Calculated properties

Crystal, Symmetry, Case, Functional, Remark, Result, observed
Sc₂Sb₂Se₃Te₃, "Cm, monoclinic", "isolated sheet, 2L", LDA, -, computed band gap 0.15 eV, -
ZrHf₂Se₂Te₄, "P3m1, trigonal", "Se-site As (As_Se) (next to 3 Zr), on 1 of 8 sublattice sites", r2SCAN+D3(BJ), -, unit-cell parameter a 3.896 angstrom; cell parameter along the c axis 19.74 angstrom; mean distance between the dopant and its 3 nearest neighbours 2.636 angstrom; relative change in mean atomic volume -0.676 %, -
Sb₄Te₃, "R3̄m, rhombohedral", -, rVV10, -, computed energy gap between occupied and unoccupied states 0.000 eV, -
CdAlSbTe, R3m, "Zn substituting for Cd, 1 in 7", HISS+SOC, -, computed max. energy gap near EF 1.962 eV; computed energy gap between occupied and unoccupied states 1.962 eV, -
wurtzite InAs, P63mc, -, PBEsol, -, polycrystalline shear modulus in the Voigt-Reuss-Hill approximation 25.38 GPa; VRH-averaged elastic modulus E 66.09 GPa; elastic stiffness c11 92.08 GPa; elastic stiffness c12 41.98 GPa; elastic stiffness c13 31.01 GPa; elastic stiffness c33 108.0 GPa, "InAs (F-43m): shear modulus = 28 GPa, Young's modulus = 76 GPa (polycrystal)"
VMoTa₂S₈, "Pmm2, orthorhombic", "neutral S-site vacancy (v_S) (next to 1 Mo and 2 Ta), supercell size: 24 atoms", r²SCAN, -, "near-Fermi-level density of states (DOS, window half-width ≈ 0.4 eV) 0.311 states/eV per atom; spin polarization P close to the Fermi level -20.43 %; cell spin magnetic moment 4.863 μ_B; largest local magnetic moment (spin contribution) 1.304 μ_B", -
SnBa₂Te₃ (001), "C2/c, monoclinic", 18.1 Å thick, WC, doubtful: it includes the strain energy of another functional's geometry, surface energy per unit area 0.40 J/m^2, -
Ge₄SiC, "I4̄m2, tetragonal", "neutral C-site vacancy (V_C), supercell size: 30 atoms", PBEsol, -, "near-Fermi-level density of states (DOS, window half-width ≈ 0.4 eV) 0.232 states/eV per atom", -
AgY₄, "I4/m, tetragonal", "neutral Ag interstitial (Agᵢ), 25-atom host supercell, Ag-rich regime", PBEsol, -, formation energy 0.82 eV, -
Pb4SSe2Te, P4/mmm, -, HSE06, -, volume per atom 30.1 Å^3/atom, -
Ga₂InN₂As (112̄0), "P3m1, trigonal", 3.6 Å thick, PBEsol, -, computed band gap 1.87 eV, -
Ga₃Nb₅, "I4/mcm, tetragonal", -, PET-OMAD-S (machine-learned potential), -, E_form -0.36 eV atom⁻¹, "formation enthalpy = -212 kJ/mol, or -0.275 eV per atom (give or take 0.018, by direct synthesis calorimetry)"